Simulation summary

| crystal | space group | case | method | remark | result | experiment |
|---|---|---|---|---|---|---|
| ScAuGa | P6_3/mmc, no. 194 | (11-20) surface plane, 8.8 Å film | LDA | - | density of states within about 0.2 eV of the Fermi level 0.703 states/eV per atom | - |
| reidite (ZrSiO4) | - | As incorporated on the Si sublattice, 1 in 4 | DD-r2SCANH | doubtful | theoretical widest gap near the Fermi level 2.821 eV | undoped ZrSiO4 (body-centred tetragonal, I41/amd): band gap = 6.5 eV (approximate experimental value) |
| Sr9In3O2 | P-3m1, no. 164 | neutral antisite In on the Sr sublattice (12-fold site), 28-atom cell | r2SCAN | - | density of states within about 0.4 eV of the Fermi level 0.717 states/eV per atom | - |
| Ca2AsH | P4/nmm, no. 129 | (100) surface plane, 8.7 Å film | r2SCAN | - | electron affinity 1.40 eV | - |
| SrScPO | Pmc2_1, no. 26 | Cl incorporated on the O sublattice, 1 in 8 | optB88-vdW | doubtful: it includes the strain energy of another functional's geometry | substitution energy 3.56 eV | - |
| NaScS2 | R-3m, no. 166 | - | TM | doubtful: it includes the strain energy of another functional's geometry | energy of formation -1.87 eV per atom | - |
| K2UO4 | I4/mmm, no. 139 | - | r2SCAN+D3(BJ)-ATM | - | volume 17.6 Å³ per atom | volume = 17.62 Å³/atom (diffraction) |
| FeCu8 | I4/mmm, no. 139 | (110) surface plane, 10.7 Å film | optB88-vdW | not the ground state; doubtful: it includes the strain energy of another functional's geometry | surface energy 1.87 J/m² | - |